formula, symmetry, case, measured, method, result
orthorhombic HfGe2, Cmcm, -, -, r2SCAN, mass density 10.07 g cm⁻³; E_compound − E_competing phases -20 meV atom⁻¹; cohesive energy E_c 5.19 eV per atom; density of states at the Fermi energy 0.26 per eV per atom
monoclinic Mo2SrTeO9, P21, -, -, GW (G0W0 from HSE06), calculated electronic band gap 5.1 eV
trigonal Mg5SrP4, P-3m1, -, -, r2SCAN+rVV10, net magnetic moment μ 0.0 μ_B/atom
hexagonal Ti3Zr4, P-6, -, -, r2SCAN, cell volume per atom 21 Å3/atom
RbLiCd3S4, Cm, (10-1) surface, -, r2SCAN, γ_surf 0.4 J m⁻²
orthorhombic ZnIrHf, Cmcm, -, -, "r2SCAN+DMFT at 600 K with a fixed double counting, paramagnetic", DMFT-calculated electronic gap of the paramagnet 0.0 eV; correlation-induced mass enhancement calculated with DMFT 1.01; DMFT Sommerfeld coefficient C_el/T per formula unit 2.5 mJ/(mol K²); instantaneous local moment (DFT+DMFT) 1.236 μB; long-time local moment from DMFT 0.04 μB
orthorhombic Rb3OCl, Pnma, -, -, r2SCAN, formation energy -1.5 eV per atom
orthorhombic AlMgLa3BaO8, Amm2, -, -, HSE06, "calculated smallest direct band-gap energy E_g,dir 4.16 eV; calculated E_gap with SO coupling 4.02 eV; mass density 6.44 g cm⁻³; E_compound − E_competing phases 50 meV atom⁻¹"
Ti2VIn, P4/mmm, -, -, PBEsol, shear modulus of elasticity 57 GPa; Young's modulus of elasticity 149 GPa
beta-NaFeO2-type GaLiS2, -, -, "band gap 3.93 eV (300 K, optical absorption)", r2SCAN, calculated electronic band gap 3.7 eV
wurtzite-derived Zn2PN3, -, -, -, HSE06, "calculated smallest direct band-gap energy E_g,dir 4.97 eV"
SrCoRuO5, C2/c, -, -, r2SCAN, formation energy -1.7 eV per atom
LiLa2FeO6, R-3, (10-11) surface, -, r2SCAN, γ_surf 1.1 J m⁻²
rhombohedral Bi2Ge3Se6, R3m, -, -, rev-vdW-DF2, formation energy -0.3 eV per atom
OsB, P-6m2, -, -, r2SCAN, shear modulus of elasticity 233 GPa; Young's modulus of elasticity 579 GPa
Ti4PbC3, R-3m, -, -, r2SCAN, formation energy -0.8 eV per atom
hexagonal Co19Dy5P12, P-62m, -, -, r2SCAN, mass density 8.54 g cm⁻³; E_compound − E_competing phases 1 meV atom⁻¹; density of states at the Fermi energy 0.33 per eV per atom
Hf2GaSi, P21/m, -, -, r2SCAN, formation energy -0.8 eV per atom
monoclinic FeMnSi2, P21, -, -, r2SCAN, formation energy -0.3 eV per atom
Rb2Te2, P-62m, -, -, r2SCAN+rVV10, cell volume per atom 47 Å3/atom
cubic Ir7Mo, Fm-3m, -, -, the RPA on formation and cohesion (on r2SCAN's orbitals), E_coh (RPA) 7.29 eV per atom; RPA formation energy -0.154 eV per atom
triclinic TiFeO3, P-1, -, -, UppASD on a fit to orders in HSE06, T_N used for spin dynamics 57 K
RbCr3O8, C2/m, -, -, HSE06, calculated electronic band gap 3.2 eV
cubic CoCs2F6, Fm-3m, "(110) surface, NSP calculation", -, r2SCAN, electron work function 7.2 eV